DFT results

At the LDA level, rutile titanium dioxide (space group P4₂/mnm) (-1.5% biaxial strain in the (110) plane) shows a lattice constant a of 4.534 Å, a lattice constant c of 2.879 Å, a density of 4.483 g/cm³, a mean distance to the nearest neighbour of 1.915 Å, a shortest distance from O to its first shell of neighbours of 1.906 Å and a longest distance from O to its first shell of neighbours of 1.961 Å. As measured, unstrained TiO2 (rutile, P42/mnm) has a = 4.594 Å and a density of 4.25 g/cm³ (synthetic).
At the LDA+U level, SnCuO2 (space group P4mm) shows a density of states within about 0.2 eV of the Fermi level of 0.399 states/eV per atom and a mean Fermi velocity of 3.471 10⁵ m/s.
According to r²SCAN, Zr₂TaNb₂N₅ (space group Imm2) (+1% uniaxial strain along [100]) has a density of states within about 0.2 eV of the Fermi level of 0.376 states/eV per atom and a uniaxial stress, positive in tension of 2.973 GPa.
According to mBJ, bridgmanite (magnesium metasilicate) has a calculated smallest direct gap of 7.329 eV. As measured, MgSiO3 (enstatite, Pbca) has a band gap of 8.8 eV (300 K, normal-incidence specular reflectance).
At the CHGNet 0.3.0 (machine-learned potential) level, an isolated sheet of zirconium nitride chloride (ZrNCl) (-2.4% biaxial strain in its plane) shows a lowest optical phonon at the zone centre (negative if imaginary) of 25.60 cm⁻¹.
At the HSE06@PBE level, PbCdSe₂ (space group P3m1) shows a calculated band gap of 1.33 eV.
According to PBEsol, Al5InAs6 (space group P31m) has a calculated smallest direct gap of 1.467 eV.
At the PBEsol level, Cu₂InAlO₄ (space group C2/m) (+1% biaxial strain in the (001) plane) shows a volume of 11.9 Å³/atom.
At the r²SCAN level, AgTe₃ (space group Im-3m) shows a calculated band gap of 0.00 eV. In the lab, AgTe3 (phase not stated) shows a band gap of 0 eV (a metal, no gap).
At the PBEsol level, LaYTi₂O₆ (space group I-42m) shows a calculated band gap of 0.00 eV.
At the PBEsol level, Ba₅P₄ (space group Pnma) (+1.6% uniaxial strain along [001], other dimensions held) shows a calculated smallest direct gap of 0.989 eV.
According to MACE-MPA-0 (machine-learned potential), Hf₃Zr₄Ge (space group Pmm2) has a lowest optical phonon at the zone centre (negative if imaginary) of 29.94 cm⁻¹.
At the r²SCAN level, Sr₂ZnSn₃O₉ (space group P4/mmm) (at 4.5 GPa) shows a lattice constant a of 4.007 Å, a lattice constant c of 11.99 Å, a density of 6.387 g/cm³, a mean distance to the nearest neighbour of 2.159 Å and a mean distance from the Zn site to its 12 nearest neighbours of 2.801 Å.
At the PBEsol level, HfSnGe₂O₈ (space group I-4) (+1.6% uniaxial strain along [001]) shows a calculated smallest direct gap of 2.337 eV.
At the PBE+D3(BJ) level, GaAl₂B₃N₆ (space group Cm) (remark: doubtful: it includes the strain energy of another functional's geometry) shows a formation energy of -0.90 eV/atom.
According to PBEsol, GaAl₂N₃ (space group Immm) (-0.8% uniaxial strain along [100]) has a mean electron effective mass of 0.38 m_e.
At the LDA level, In₂GaAlSb₄ (space group Pmm2) shows a shear modulus (Hill average) of 25.85 GPa and a Young's modulus (Hill average) of 66.34 GPa.
At the PBEsol level, rutile NiF2 (space group P42/mnm) (-0.8% uniaxial strain along [110]) shows a volume of 10.9 Å³/atom. When unstrained NiF2 (P42/mnm) is measured, the volume is 11.12 Å³/atom (diffraction).
At the MACE-MPA-0 (machine-learned potential) level, Ti₅Al₂C₃ MAX phase (-3% biaxial strain in the (0001) plane, other dimensions held) shows an energy relative to the unstrained cell of 32.92 meV/atom and a mean in-plane stress, positive in tension of -14.38 GPa.
According to PBE+U, CrOsO₅ (space group C2/c) has a formation energy of -1.58 eV/atom.
According to PET-OMAD-S (machine-learned potential), NbVN₂ (space group P-6m2) has an energy relative to the P-6 order of 4.074 meV/atom.
According to PBE+U, Sr₂GdAu₂ (space group Pnnm) has a formation energy of -0.61 eV/atom.
At the PET-OMat-S (machine-learned potential) level, InGa₄N₅ (space group I-4m2) shows a volume of 12.6 Å³/atom.
At the MACE-MPA-0 (machine-learned potential) level, scandium aluminate (ScAlO₃) (space group Pm-3m) shows a bulk modulus of 216 GPa. Measurements on ScAlO3 (GdFeO3-type perovskite, Pnma) find a bulk modulus of 218 GPa (isothermal, from high-pressure compression).